DFT results

formula	symmetry	case	functional	remark	result	lab value
TaWMo2As4	Amm2	-	PBEsol	-	average volume per atom 16.1 Å^3/atom	-
Y2HfNiCu2Al3	Amm2	-	HSE06	-	calculated band gap Eg 0.00 eV	-
InScGe2O7	C2	on the lattice of YScGe2O7	r2SCAN+D3(BJ)	-	mean clamped-ion dielectric constant 3.634; static refractive index n(0) averaged over directions 1.906	-
MgS3Sn2	I4/mmm	-	r2SCAN	-	directionally averaged hole effective mass (harmonic mean) 0.183 mₑ	-
Ni4SnY	Cmmm	-	r2SCAN	-	D(E) averaged from about 0.4 eV below to about 0.4 eV above EF 0.766 states/eV per atom	-
Al4Au3Ca2Pt3	Cmmm	-	HSE06	-	calculated band gap Eg 0.00 eV	-
monoclinic gallium(III) sulfide	-	-0.5% [010] uniaxial strain	r2SCAN	-	average volume per atom 21.9 Å^3/atom	unstrained Ga2S3 (Cc): volume 21.34 Å³/atom (294 K, diffraction)
Ga2InN3	P3m1	+2.4% equibiaxial strain in (0001), other strain components zero	PBEsol	-	calculated minimum vertical band gap 0.328 eV	-
Ag2AlCu	P2/m	-	PET-OMat-S (machine-learned potential)	-	minimum optical phonon frequency ω_min at the Γ point (imaginary modes negative) 30.30 cm⁻¹	-
C5CrSi3Ti	P3m1	(0001) plane strained biaxially by +1%	PBEsol+DMFT	-	calculated band gap Eg 0.00 eV	-
CHfSeZr	P-6m2	-	vdW-DF-C09	doubtful: it includes the strain energy of another functional's geometry	formation energy per atom -1.35 eV atom⁻¹	-
Be2CdTe6Zn3	P3m1	[1-100]–[11-20] shear strain: +1.5%	HSE06	-	calculated minimum vertical band gap 2.155 eV; E_strained − E_unstrained 0.525 meV per atom; shearing stress (τ) 0.401 GPa	-
GeSi3Sn4	R3m	-	r2SCAN	-	average volume per atom 27.5 Å^3/atom	-
CuGaTeSe	Cc	-	r2SCANh	doubtful: it includes the strain energy of another functional's geometry	alloy formation enthalpy from the I-42d parent compounds CuGaSe2 and CuGaTe2 14.53 meV per atom	-
Zn2TeSe	P-4m2	-	SOGGA	-	average volume per atom 24.8 Å^3/atom	-
tetragonal germanium phosphide	-	-	LDA	-	average volume per atom 17.2 Å^3/atom	GeP (C2/m): volume 20.75 Å³/atom (90 K, diffraction)
HfCu4Au	F-43m	on the lattice of HfNi4Au	PBEsol	-	D(E) averaged from about 0.2 eV below to about 0.2 eV above EF 0.523 states/eV per atom; direction-averaged Drude plasma frequency 4.448 eV; product of resistivity and electron mean free path, averaged over directions 10.25 10⁻¹⁶ Ω m²	-
CaCuFTe	P4/nmm	(001) plane strained biaxially by +1.5%	LAK	-	average volume per atom 19.8 Å^3/atom	-
F4O2OsRb2	C2/m	-	SevenNet-l3i5 (machine-learned potential)	without LO-TO splitting	top zone-centre optical mode 917 cm⁻¹	-
SC16 GaAs	Pa-3	-	BEEF-vdW	-	average volume per atom 22.4 Å^3/atom	GaAs (F-43m): volume 22.59 Å³/atom (diffraction)
TlOCl	Pmmn	-	HSE06+D3(BJ)	-	average volume per atom 20.3 Å^3/atom	-
SSb2SeTe	P2/m	-	LDA	-	compression modulus 42 GPa	-
Au2O2Sr	I41/amd	-	LDA+U	-	minimum optical phonon frequency ω_min at the Γ point (imaginary modes negative) -88.00 cm⁻¹	-
Ba3OZn	Pm-3m	-	r2SCAN	-	average volume per atom 32.5 Å^3/atom	-